Computed values

r²SCAN+rVV10 predicts that LaBi3Ti3O12 in Pc has an incompressibility of 101 GPa.
r²SCAN+U gives Mn3Fe2Ge3O12 garnet an incompressibility of 145 GPa.
r2SCAN gives Y2GeAs in Cmcm an incompressibility of 81 GPa.
r2SCAN gives BiScO4 in P2/c an incompressibility of 151 GPa.
r2SCAN gives double perovskite Sr2InTaO6 an incompressibility of 161 GPa.
r²SCAN+U gives magnesium dititanate in C2/c an incompressibility of 177 GPa. Experiment gives MgTi2O5 (alloy, Cmcm) a bulk modulus of 158 GPa (high-pressure single-crystal X-ray diffraction).
PBEsol gives Sc3SeS2 in P63/mmc an incompressibility of 104 GPa.
r2SCAN gives Zr6PtBi2 in P-62m an incompressibility of 117 GPa.
r2SCAN predicts that BaRh2Si9 in C2/c has an incompressibility of 119 GPa.
r2SCAN predicts that discandium carbide in P-3m1 has an incompressibility of 82 GPa.
r²SCAN+rVV10 gives Sc4GeTe3 in R3m an incompressibility of 71 GPa.
r2SCAN gives Hf2Hg in I4/mmm an incompressibility of 123 GPa.